DFT results

Formula; Symmetry; System; Method; Remark; Result; lab value
AgTlTe (silver thallium telluride); Pnma; +1.6% equibiaxial strain in (001); DFT (PBE); -; me* 0.18 mₑ; -
AlBN2; P3m1; +2% biaxial strain in the (0001) plane, other dimensions held; HSE06@PBE; -; calculated band-gap energy 5.71 eV; -
fluorite calcium fluoride; -; shear strain of +2.25% between the [001] and [110] directions; revPBE; -; εs 9.9; unstrained CaF2 (fluorite, Fm-3m): static permittivity = 6.8
ScTlMo2O8; P-3m1; +1.2% uniaxial strain along [0001]; DFT (PBEsol); doubtful; reciprocal of the direction-averaged inverse hole effective mass 1.216 mₑ; -
ordered Na0.75Li0.25S; P-6m2; -3% [0001] uniaxial strain, lateral dimensions fixed; DFT (PBEsol); -; minimum optical phonon frequency ω_min at the Γ point (imaginary modes negative) -66.29 cm^-1; -
ScGe2SbTe5; P3m1; -3% biaxial strain in the (0001) plane; rev-vdW-DF2; -; calculated Eg (direct) 0.410 eV; -
VSnTe4 (vanadium tin telluride); P2/m; constrained to the VPtTe4 lattice; vdW-DF-cx; -; calculated band-gap energy 0.00 eV; -
ordered Sn0.5Ge0.5SSe; P3m1; -; HSE03; -; calculated Eg (direct) 1.042 eV; -
MoCrO6 (molybdenum chromium oxide); Amm2; -; optB88-vdW; -; average volume per atom 14.2 Å³/atom; -
Ag2CuBr3 (silver copper bromide); P-3m1; -; PBE+D3(BJ); -; average volume per atom 22.0 Å³/atom; -
ordered Sn0.5Si0.5Sb; P4/mmm; -; MACE-MPA-0 (machine-learned potential); -; bulk modulus B0 58 GPa; -
BN3ScY; C2/m; -; DFT (PBE); -; ΔEf -1.20 eV/atom; -
AgGe2O6Sc; R-3; -; DFT (PBEsol); -; reciprocal of the direction-averaged inverse hole effective mass 1.910 mₑ; -
B2CoSi12; Imma; -; DFT (PBE); -; maximum site-projected spin moment 0.000 Bohr magnetons; -
Mg4Zn3O7 (magnesium zinc oxide); R-3m; uniaxial [0001] strain of +1.5%; rigid-ion Morse (force field); -; average volume per atom 9.4 Å³/atom; -
NaLi2Bi3S6; C2/m; +1.5% biaxial strain in the (010) plane; r2SCAN meta-GGA; -; calculated band-gap energy 1.81 eV; -
ordered ReS1.5Te0.5; Pmn21; -; rev-vdW-DF2; -; ΔEf -0.24 eV/atom; -
Hf4N4SO; Cm; -; DFT (PBE); -; "calculated density 6.572 g/cm3; average nearest-neighbor distance 2.049 Å; lattice constant a 6.240 Å; b lattice parameter 11.54 Å; c lattice constant 5.745 Å; β angle of the conventional unit cell 91.24 °"; -
CdHgZnTe3 (cadmium mercury zinc telluride); P3m1; -; MACE-MPA-0 (machine-learned potential); -; "shear modulus (VRH average) 14.29 GPa; polycrystalline Young's modulus (Hill) 37.97 GPa; C11 60.06 GPa; C12 27.29 GPa; C13 22.50 GPa; C33 67.50 GPa"; -
HfNbTi2O8 (hafnium niobium titanium oxide); P422; -2.4% equibiaxial strain in (100); DFT (PBEsol); doubtful: the cells may differ in a second way, such as a distortion that only some of them made, so their differences needn't come from the stated change; "calculated density 6.968 g/cm3; average nearest-neighbor distance 1.900 Å; shortest Nb–neighbor distance in the first coordination shell 2.032 Å; largest Nb–ligand distance in the first coordination shell 2.223 Å; out-of-plane strain ε⊥ for the (100) orientation 2.327 %"; -
Mg3FeF8 (magnesium iron fluoride); Cmmm; shear strain of +5.4% between the [010] and [100] directions; DFT (PBEsol); -; "average nearest-neighbor distance 1.995 Å; shortest F–neighbor distance in the first coordination shell 1.981 Å; largest F–ligand distance in the first coordination shell 2.093 Å"; -
In2SbAs; P-4m2; +1% biaxial strain in the (001) plane; PET-OMAD-S (machine-learned potential); -; "strain-induced change in total energy 1.069 meV per atom; average in-plane stress (tensile positive) 0.563 GPa"; -
antifluorite rubidium sulfide; Fm-3m; -; PBE0; -; calculated Eg (direct) 4.246 eV; -
MnFeNi2 intermetallic; Pmm2; -; MEAM (force field); -; bulk modulus B0 171 GPa; -
TaRuCo2 intermetallic; P4/mmm; -; DFT (PBE); -; "DOS within ~0.2 eV of EF 1.080 states/eV per atom; average vF 3.114 10⁵ m/s; shear modulus (VRH average) 127.5 GPa; polycrystalline Young's modulus (Hill) 328.1 GPa; C11 366.1 GPa; C12 232.2 GPa"; -
21R-silicon carbide; R3m; uniaxial [1-100] strain of -2%; EDIP (force field); -; average volume per atom 10.3 Å³/atom; unstrained SiC (P3m1): volume = 10.34 Å³/atom (diffraction)
Zn3InAlO6 (zinc indium aluminum oxide); R3m; -0.5% equibiaxial strain in (0001); PET-OMat-S (machine-learned potential); -; "strain-induced change in total energy 0.443 meV per atom; average in-plane stress (tensile positive) -1.225 GPa"; -
TiWN2 (titanium tungsten nitride); R-3m; P = 4.5 GPa; SCAN; -; DOS within ~0.2 eV of EF 0.505 states/eV per atom; -
ordered Ga0.75Al0.25As0.5P0.5; Cm; -; PBE+D4; -; ΔEf -0.41 eV/atom; -
HgZnSSe; R3m; -3.6% uniaxial strain along [0001]; PET-OMAD-S (machine-learned potential); without LO-TO splitting; top zone-centre optical mode 278 cm^-1; -
HfSn3S8 (hafnium tin sulfide); C2/m; -; r2SCAN+D3(BJ); -; ΔEf -0.88 eV/atom; -
TaW2 intermetallic; Fmmm; uniaxial [001] strain of -1.2%; DFT (PBEsol); -; "largest W–ligand distance in the first coordination shell 2.784 Å; strain averaged over the two transverse directions 0.417 %"; -